Calculated properties

When Pu2Pt3 (space group Cmce, No. 64) is calculated with r2SCAN meta-GGA, the net spin moment is 0.00 Bohr magnetons per atom.

We ran r2SCAN meta-GGA on antiperovskite La3InN (space group Pm-3m, No. 221) and found that its net spin moment is 0.00 Bohr magnetons per atom.

We ran r2SCAN+rVV10 on Cd3In2Se6 (space group P3m1, No. 156) and found that its net spin moment is 0.00 Bohr magnetons per atom.

When CaRhO3 (space group Cmcm, No. 63) is calculated with DFT (PBEsol), the net spin moment is 0.00 Bohr magnetons per atom.

We ran r2SCAN meta-GGA on CaYGa3O7 (space group Cmm2) and found that its net spin moment is 0.00 Bohr magnetons per atom.

When Zr5As2Te4 (space group R-3m, No. 166) is calculated with r2SCAN meta-GGA, the net spin moment is 0.00 Bohr magnetons per atom.

When CdSiN2 (space group Pna2_1, No. 33) is calculated with HSE06 hybrid DFT, the net spin moment is 0.00 Bohr magnetons per atom.

We ran r2SCAN meta-GGA on Ni3Pd (space group I4/mmm) and found that its net spin moment is 0.67 Bohr magnetons per atom. As measured, Ni0.75Pd0.25 (alloy, Fm-3m) has a saturation moment per atom of 0.59 μB.

We ran r2SCAN meta-GGA on BaYCl5 (space group C2/c, No. 15) and found that its net spin moment is 0.00 Bohr magnetons per atom.

When BeSO4 (space group I-4, No. 82) is calculated with r2SCAN meta-GGA, the net spin moment is 0.00 Bohr magnetons per atom.

When TiNb2 (space group C2/m, No. 12) is calculated with r2SCAN meta-GGA, the net spin moment is 0.00 Bohr magnetons per atom.

We ran HSE06 hybrid DFT on Ba3In2WO9 (space group P-3m1, No. 164) and found that its net spin moment is 0.00 Bohr magnetons per atom.

When Zr4PdCu3 (space group Cm, No. 8) is calculated with r2SCAN meta-GGA, the net spin moment is 0.00 Bohr magnetons per atom.

When Ru16AgSi15 (space group Fm-3m, No. 225) is calculated with r2SCAN meta-GGA, the net spin moment is 0.00 Bohr magnetons per atom.

We ran r2SCAN meta-GGA on KCuZrSe3 (space group Cmcm, No. 63) and found that its net spin moment is 0.00 Bohr magnetons per atom.

We ran HSEsol on Cd8Al8Sb7PTe8 (space group P1, No. 1) and found that its net spin moment is 0.00 Bohr magnetons per atom.

We ran r2SCAN meta-GGA on Hf4FeSn2 (space group I4/mcm) and found that its net spin moment is 0.00 Bohr magnetons per atom.

When PSBr (space group P2_1/c, No. 14) is calculated with r2SCAN+rVV10, the net spin moment is 0.00 Bohr magnetons per atom.

When BiZr2O2 (space group I4/mmm) is calculated with r2SCAN+rVV10, the net spin moment is 0.00 Bohr magnetons per atom.

When ZnZrN2 (space group Pna21) is calculated with r2SCAN meta-GGA, the net spin moment is 0.00 Bohr magnetons per atom.

When Ho5AsTe5 (space group C2/m, No. 12) is calculated with r2SCAN+rVV10 (remark: 4f moments left out), the net spin moment is 0.00 Bohr magnetons per atom.

We ran r2SCAN meta-GGA on AuSn2 (space group Pbca) and found that its net spin moment is 0.00 Bohr magnetons per atom.

When YMg4Pd (space group Pmma) is calculated with MS2, the net spin moment is 0.00 Bohr magnetons per atom.

We ran r2SCAN meta-GGA on AgTaN2 (space group I-42d, No. 122) and found that its net spin moment is 0.00 Bohr magnetons per atom.